r2SCAN+rVV10 predicts that InHfTe3 (space group C2/m) has a ΔH<sub>f</sub> of -0.65 eV/atom.
DFT-HSE06 predicts that Be<sub>3</sub>P<sub>2</sub> (space group I4<sub>1</sub>/acd) has a calculated band gap E<sub>g</sub> of 1.49 eV.
DFT-r2SCAN predicts that a (-111)-oriented surface of CaCO<sub>3</sub> (space group P-1) has a surface energy of 0.44 J/m². As measured, CaCO3 (R-3c) has a surface energy of 0.23 J/m² (single crystal, 298 K).
DFT-r2SCAN gives LaMnNi2 (space group P4/mmm) a cell volume per atom of 18.6 A^3/atom.
DFT-r2SCAN gives TiPb<sub>2</sub>O<sub>6</sub> (space group Pbcn) a cell volume per atom of 12.4 A^3/atom.
r2SCAN+rVV10 predicts that InCr<sub>2</sub>As<sub>3</sub> (space group P3m1) has a crystallographic density D<sub>x</sub> of 6.13 g cm⁻³, a signed distance to the hull of all other phases (positive above) of 101 meV atom⁻¹, a cohesive energy of 3.51 eV/atom and a DOS at the Fermi level of 0.11 per eV per atom.
r2SCAN+rVV10 predicts that SnTiY<sub>2</sub>O<sub>6</sub> (space group P2<sub>1</sub>/m) has a crystallographic density D<sub>x</sub> of 5.24 g cm⁻³, a signed distance to the hull of all other phases (positive above) of 35 meV atom⁻¹ and a cohesive energy of 6.73 eV/atom.
r2SCAN+rVV10 gives Cr<sub>2</sub>PtRb<sub>2</sub>Se<sub>4</sub> (space group Fmmm) a crystallographic density D<sub>x</sub> of 5.44 g cm⁻³, a signed distance to the hull of all other phases (positive above) of 97 meV atom⁻¹ and a cohesive energy of 3.80 eV/atom.
r2SCAN+DMFT at 600 K, paramagnetic predicts that Mn<sub>3</sub>Zr<sub>2</sub>Ge (space group P6<sub>3</sub>/mmc) (double counting: following, kelvin: 600) has a band gap of the paramagnetic state from DMFT of 0.0 eV and a maximum DMFT instantaneous local moment √⟨m_z²⟩ of 2.55 Bohr magnetons.
r2SCAN+rVV10 predicts that GaZn<sub>2</sub>CuS<sub>4</sub> (space group I-4) (no spin) has a cell volume per atom of 18.8 A^3/atom. As measured, GaZn2CuS4 (I-42m) has a volume of 19.03 Å³/atom (299 K, diffraction).
DFT-r2SCAN gives Th<sub>2</sub>MnN<sub>4</sub> (space group I4/mmm) a G of 130 GPa and a Young modulus of 327 GPa.
DFT-r2SCAN gives GaPtHfLi (space group F-43m) a calculated direct band gap of 2.30 eV.
r2SCAN+rVV10 predicts that Si<sub>2</sub>TeO<sub>7</sub> (space group R-3) (no spin) has a ΔH<sub>f</sub> of -2.21 eV/atom.
DFT-r2SCAN gives a (11-26)-oriented surface of AlMn<sub>3</sub>Th<sub>2</sub> (space group R-3m) a surface energy of 1.53 J/m².
r2SCAN+rVV10 gives NiBSb<sub>2</sub> (space group P-4m2) a ΔH<sub>f</sub> of -0.07 eV/atom.
r2SCAN+rVV10 gives a (001)-oriented surface of shcherbinaite (V<sub>2</sub>O<sub>5</sub>) a surface energy of 0.26 J/m².
DFT-r2SCAN gives AlLa<sub>2</sub>O<sub>4</sub> (space group P2<sub>1</sub>/c) a calculated direct band gap of 0.61 eV.
DFT-r2SCAN gives a (101)-oriented surface of Sn<sub>2</sub>Pb (space group C2/m) a surface energy of 0.59 J/m².
DFT-r2SCAN gives PaInO<sub>4</sub> (space group Pbcn) a r2SCAN high-frequency relative permittivity of 4.57.
DFT-r2SCAN gives cubic HfSrO<sub>3</sub> a cell volume per atom of 14.0 A^3/atom.
DFT-HSE06 predicts that Cr<sub>2</sub>CaS<sub>4</sub> (space group Pnma) has a calculated band gap E<sub>g</sub> of 2.11 eV.
DFT-r2SCAN predicts that Cu<sub>2</sub>NbHf (space group R3m) has a crystallographic density D<sub>x</sub> of 10.69 g cm⁻³, a signed distance to the hull of all other phases (positive above) of 61 meV atom⁻¹, a cohesive energy of 5.22 eV/atom and a DOS at the Fermi level of 0.83 per eV per atom.
r2SCAN+rVV10 gives CrMnZnTe<sub>3</sub> (space group P4mm) a cell volume per atom of 27.5 A^3/atom.
derived from the RPA on the spins' coupling (on r2SCAN+U's orbitals) gives CrO<sub>5</sub>P (space group Ama2) a ΔE<sub>RPA</sub> = E(FM) − E(lowest antiparallel order) of 11 meV per magnetic atom.
r2SCAN+U gives VTi<sub>2</sub>O<sub>6</sub> (space group P2<sub>1</sub>) (remark: the magnetic order is undecided) a total magnetic moment per atom of 0.11 μ_B/atom.
DFT-r2SCAN predicts that CaC<sub>2</sub> (space group P4<sub>2</sub>/mnm) has a total magnetic moment per atom of 0.00 μ_B/atom.
DFT-r2SCAN predicts that Ag<sub>2</sub>BaTe<sub>2</sub>O<sub>8</sub> (space group C2) has a total magnetic moment per atom of 0.00 μ_B/atom.
r2SCAN+rVV10 predicts that Cu<sub>2</sub>TiO<sub>6</sub>Se (space group Pbcm) has a cell volume per atom of 12.0 A^3/atom.
DFT-r2SCAN gives Ti2NiGe2 (space group P-4m2) a calculated band gap E<sub>g</sub> of 0.00 eV.
DFT-r2SCAN gives HfPd<sub>2</sub>O<sub>5</sub> (space group P2<sub>1</sub>) a cell volume per atom of 11.8 A^3/atom.
r2SCAN+U with spin-orbit coupling gives Re<sub>2</sub>FeMn<sub>2</sub>F<sub>15</sub> (space group Cc) a canting angle of 2.66 degrees and a weak ferromagnetic component of the moment per magnetic ion of 0.171 Bohr magnetons.
DFT-r2SCAN predicts that V<sub>3</sub>TaLa<sub>2</sub>Na<sub>2</sub>O<sub>12</sub> (space group C2) has a total magnetic moment per atom of 0.00 μ_B/atom.